First-principles data

Calculations on Fe6Al5Ge (P2/m) with DFT-r2SCAN yield a largest atom-resolved magnetic moment of 2.46 Bohr magnetons, a saturation magnetic polarisation J$_s$ of 0.00 T and an absolute spin polarisation at the Fermi level of 0.00 %.
With DFT-r2SCAN, we obtain for TiFe5 (P-3m1) a largest atom-resolved magnetic moment of 2.71 Bohr magnetons, a saturation magnetic polarisation J$_s$ of 1.68 T and an absolute spin polarisation at the Fermi level of 47 %.
Calculations on Rh$_5$V$_3$ (Amm2) with OFR2 yield a largest atom-resolved magnetic moment of 1.02 Bohr magnetons, a saturation magnetic polarisation J$_s$ of 0.00 T, an absolute spin polarisation at the Fermi level of 0.00 % and an energy by which FM order is favored over the best competing order of -30 meV per magnetic atom.
With DFT-r2SCAN, we obtain for chromium aluminum carbide MAX phase a largest atom-resolved magnetic moment of 1.32 Bohr magnetons, a saturation magnetic polarisation J$_s$ of 0.00 T, an absolute spin polarisation at the Fermi level of 0.00 % and an energy by which FM order is favored over the best competing order of -75 meV per magnetic atom.
With DFT-r2SCAN, we obtain for Ni$_4$CoRa$_2$Si$_4$ (C2/m) (remark: the magnetic order is undecided) a largest atom-resolved magnetic moment of 0.66 Bohr magnetons, a saturation magnetic polarisation J$_s$ of 0.03 T, an absolute spin polarisation at the Fermi level of 17 % and an energy by which FM order is favored over the best competing order of -2 meV per magnetic atom.
Calculations on AlCo$_2$Y$_2$ (Immm) with DFT-r2SCAN (remark: the magnetic order is undecided) yield a largest atom-resolved magnetic moment of 1.49 Bohr magnetons, a saturation magnetic polarisation J$_s$ of 0.28 T, an absolute spin polarisation at the Fermi level of 19 % and an energy by which FM order is favored over the best competing order of 3 meV per magnetic atom.
Calculations on VCrMgO$_4$ (Imma) with DFT-HSE06 yield a largest atom-resolved magnetic moment of 2.46 Bohr magnetons, a saturation magnetic polarisation J$_s$ of 0.16 T and an energy by which FM order is favored over the best competing order of -36 meV per magnetic atom.
With DFT-r2SCAN, we obtain for MnZrB$_4$ (Pbam) a largest atom-resolved magnetic moment of 1.83 Bohr magnetons, a saturation magnetic polarisation J$_s$ of 0.00 T, an absolute spin polarisation at the Fermi level of 0.00 % and an energy by which FM order is favored over the best competing order of -8 meV per magnetic atom.
With r2SCAN+U, we obtain for VCu$_2$Ba$_2$F$_{12}$ (P$\bar{1}$) (remark: the magnetic order is undecided) a largest atom-resolved magnetic moment of 0.79 Bohr magnetons, a saturation magnetic polarisation J$_s$ of 0.00 T and an energy by which FM order is favored over the best competing order of -6 meV per magnetic atom.
Calculations on La$_4$Ge$_2$Bi (I$\bar{4}$2d) with DFT-r2SCAN (remark: the magnetic order is undecided) yield a largest atom-resolved magnetic moment of 0.07 Bohr magnetons, a saturation magnetic polarisation J$_s$ of 0.04 T, an absolute spin polarisation at the Fermi level of 32 % and an energy by which FM order is favored over the best competing order of 2 meV per magnetic atom.
With DFT-r2SCAN, we obtain for AlFeTh (C2/m) (remark: the magnetic order is undecided) a largest atom-resolved magnetic moment of 1.38 Bohr magnetons, a saturation magnetic polarisation J$_s$ of 0.00 T, an absolute spin polarisation at the Fermi level of 0.00 % and an energy by which FM order is favored over the best competing order of -2 meV per magnetic atom.
Calculations on rock-salt MnTe (Fm-3m) with DFT-r2SCAN yield a largest atom-resolved magnetic moment of 4.41 Bohr magnetons, a saturation magnetic polarisation J$_s$ of 0.00 T and an energy by which FM order is favored over the best competing order of -79 meV per magnetic atom. Experimentally, MnTe (NiAs type, P63/mmc) has an ordered moment of 5 μB (for Mn).
With DFT-r2SCAN, we obtain for Sr2YCu2GaO7 (Ima2) a largest atom-resolved magnetic moment of 0.50 Bohr magnetons, a saturation magnetic polarisation J$_s$ of 0.00 T and an energy by which FM order is favored over the best competing order of -68 meV per magnetic atom.
With DFT-r2SCAN, we obtain for FeSb$_2$O$_6$ (P4$_2$/mnm) (remark: the magnetic order is undecided) a largest atom-resolved magnetic moment of 3.54 Bohr magnetons, a saturation magnetic polarisation J$_s$ of 0.47 T, an absolute spin polarisation at the Fermi level of 85 % and an energy by which FM order is favored over the best competing order of 3 meV per magnetic atom.
With DFT-r2SCAN, we obtain for VCa$_3$O$_6$ (R$\bar{3}$) a largest atom-resolved magnetic moment of 0.20 Bohr magnetons, a saturation magnetic polarisation J$_s$ of 0.09 T, an absolute spin polarisation at the Fermi level of 100 % and an energy by which FM order is favored over the best competing order of 82 meV per magnetic atom.
With DFT-r2SCAN, we obtain for OsNaO$_3$ (Pnma) a largest atom-resolved magnetic moment of 1.06 Bohr magnetons, a saturation magnetic polarisation J$_s$ of 0.00 T and an energy by which FM order is favored over the best competing order of -210 meV per magnetic atom. Measurements on it find an ordered moment of 1 μB (perovskite, for Os).
With r2SCAN+U, we obtain for rhombohedral CuLaO$_3$ a largest atom-resolved magnetic moment of 0.79 Bohr magnetons, a saturation magnetic polarisation J$_s$ of 0.00 T and an energy by which FM order is favored over the best competing order of -184 meV per magnetic atom.
Calculations on V$_9$NiO$_{15}$ (P$\bar{1}$) with DFT-r2SCAN (remark: the magnetic order is undecided) yield a largest atom-resolved magnetic moment of 1.50 Bohr magnetons, a saturation magnetic polarisation J$_s$ of 0.71 T, an absolute spin polarisation at the Fermi level of 100 % and an energy by which FM order is favored over the best competing order of -23 meV per magnetic atom.
With r2SCAN+U, we obtain for Cu2OF2 (Fddd) a largest atom-resolved magnetic moment of 0.72 Bohr magnetons, a saturation magnetic polarisation J$_s$ of 0.00 T and an energy by which FM order is favored over the best competing order of -13 meV per magnetic atom.
Calculations on CuMnVO4 (Cmcm) with r2SCAN+U+rVV10 yield a largest atom-resolved magnetic moment of 4.18 Bohr magnetons, a saturation magnetic polarisation J$_s$ of 0.00 T and an energy by which FM order is favored over the best competing order of -7 meV per magnetic atom.
Calculations on columbite-type nickel metavanadate (Pbcn) with DFT-HSE06 yield a largest atom-resolved magnetic moment of 1.70 Bohr magnetons, a saturation magnetic polarisation J$_s$ of 0.26 T and an energy by which FM order is favored over the best competing order of 0.0 meV per magnetic atom.
Calculations on Mn$_{23}$Lu$_6$ (Fm$\bar{3}$m) with DFT-r2SCAN yield a largest atom-resolved magnetic moment of 3.75 Bohr magnetons, a saturation magnetic polarisation J$_s$ of 0.82 T and an absolute spin polarisation at the Fermi level of 64 %. In experiments on Mn23Lu6 (Fm-3m), the saturation moment per atom is 0.317 μB (spontaneous magnetization).
With DFT-r2SCAN, we obtain for Sn$_2$Al$_2$Co$_3$ (Immm) a largest atom-resolved magnetic moment of 0.86 Bohr magnetons, a saturation magnetic polarisation J$_s$ of 0.17 T, an absolute spin polarisation at the Fermi level of 2 % and an energy by which FM order is favored over the best competing order of 12 meV per magnetic atom.
With DFT-HSE06, we obtain for Ti$_4$FeMgO$_{10}$ (Amm2) a largest atom-resolved magnetic moment of 3.41 Bohr magnetons, a saturation magnetic polarisation J$_s$ of 0.00 T and an energy by which FM order is favored over the best competing order of -14 meV per magnetic atom.